half-Heusler LuPdBi / r²SCAN+rVV10 / energy of formation -1.0 eV/atom
KPt2ScS6 (space group P-31m) / HSE / calculated band gap 2.4 eV
Sr$_{2}$MnTeO$_{6}$ (space group #14) / HSE / energy of formation -2.2 eV/atom
NaVWO6 (space group P312) / r²SCAN / density 5.25 g/cm³ / energy above competing phases 105 meV/atom / cohesive energy 5.73 eV/atom
CaMgVN3 (space group Cc) / r²SCAN / net moment 0.0 μB/atom
LuNi$_{5}$P$_{3}$ (space group #63) / r²SCAN / volume 13 Å³/atom
SrCa(CO$_{3}$)$_{2}$ (space group #148) / r²SCAN / bulk modulus 75 GPa
CdVF4 (space group I41md), start: HSE06 / spin-polarised G0W0@HSE06 / margin from the conduction edge up to the lowest empty d level by G0W0 from HSE06 4.26 eV
Cs$_{2}$KMnF$_{6}$ (space group #139) / r²SCAN+rVV10 / energy of formation -3.1 eV/atom
CdFeF5 (space group C2/c) / r²SCAN+U / net moment 0.0 μB/atom
PbSnS2 (space group P21/m) / r²SCAN+rVV10 / energy of formation -0.6 eV/atom
NaV$_{2}$O$_{4}$ (space group #15) / r²SCAN+U / volume 12 Å³/atom; vs experiment: volume 11.58 Å³/atom (293 K, diffraction)
Sc2Hf5O13 (space group P1) / HSE / calculated least direct gap 6.15 eV
CoAlO$_{3}$ (space group #155) / r²SCAN+U / calculated least direct gap 2.89 eV
CePt$_{3}$Si (space group #99) / r²SCAN / energy of formation -1.2 eV/atom
Mn2Rh5CuSb2 (space group R3m) / r²SCAN / net moment 1.0 μB/atom
MnHfF$_{6}$ (space group #148) / r²SCAN / net moment 0.0 μB/atom
monticellite (calcium magnesium orthosilicate) / r²SCAN / density 3.06 g/cm³ / cohesive energy 6.05 eV/atom; vs experiment: density 3.047 g/cm³ (298 K)
CaCrAs (space group #62) / r²SCAN / energy of formation -0.8 eV/atom
CuNBr (space group #164) / r²SCAN+D3 / calculated least direct gap 2.37 eV
K4MnCl6 (space group Im-3m) / r²SCAN+U+rVV10 / energy of formation -2.0 eV/atom
Ti$_{3}$W$_{2}$O$_{11}$Cl$_{2}$ (space group #4) / r²SCAN / net moment 0.0 μB/atom
LaRe4Si2 (space group Cmmm) / r²SCAN / density 12.77 g/cm³ / energy above competing phases -49 meV/atom / cohesive energy 6.67 eV/atom / states at Fermi level 0.56 per eV per atom
Cs$_{2}$SiSe$_{3}$ (space group #12) / HSEsol / net moment 0.0 μB/atom
GeF$_{2}$ (germanium(II) fluoride) (space group #152) / r²SCAN+rVV10 / calculated band gap 3.9 eV
TlTaOI$_{4}$ (space group #5) / HSE / calculated band gap 1.3 eV
BeMoO4 (space group C2221) / r²SCAN+U / density 2.43 g/cm³ / energy above competing phases 16 meV/atom
Ni3Pb2S2 (space group I213) / GGA-PBE / density 8.16 g/cm³ / energy above competing phases -18 meV/atom / cohesive energy 4.09 eV/atom / states at Fermi level 0.52 per eV per atom; vs experiment: Ni3Pb2S2 (β, shandite, R-3m): density 8.867 g/cm³ (X-ray)
Na$_{3}$La$_{3}$SnGe$_{2}$ (space group #26) / r²SCAN / shear modulus 28 GPa / Young's modulus 70 GPa
ThNH (space group #216) / HSE06 with spin-orbit coupling / calculated band gap 3.0 eV
NaAg(NO$_{2}$)$_{2}$ (sodium silver nitrite) (space group #12) / r²SCAN / energy of formation -0.5 eV/atom
Rb$_{7}$Mn$_{4}$F$_{18}$ (space group #160) / r²SCAN+U / energy of formation -3.0 eV/atom